Compound, Symmetry, measured, Functional, Volume [Å³/atom]
cubic Fe4 Ga4 La3, I-43m, -, r2SCAN meta-GGA, 21
hexagonal Ca1 Fe2 Ni3, P6/mmm, -, r2SCAN meta-GGA, 14
triclinic Ag1 Cl12 Cu5, P-1, -, r2SCAN+U+rVV10, 21
K2CeAcTe4, P2/m, -, r2SCAN+rVV10, 39
orthorhombic antimony(III) oxide, P212121, Sb2O3 (Fd-3m): volume = 17.17 Å³/atom (diffraction), r2SCAN meta-GGA, 17
Li4Ga3Si3O12Cl sodalite, -, -, r2SCAN meta-GGA, 13
Sc5IrIn4, P4/mmm, -, r2SCAN meta-GGA, 21
orthorhombic In3 Mg5, Fmmm, -, r2SCAN meta-GGA, 23
Hf2ZrIrN, Cmcm, -, r2SCAN meta-GGA, 17
tetragonal Cr1 Fr4 Te4, I-42m, -, r2SCAN+rVV10, 49
tetragonal Ag1 Co2 Ti2, P4/mbm, -, r2SCAN meta-GGA, 14
YPdAsO, P4/nmm, -, r2SCAN meta-GGA, 17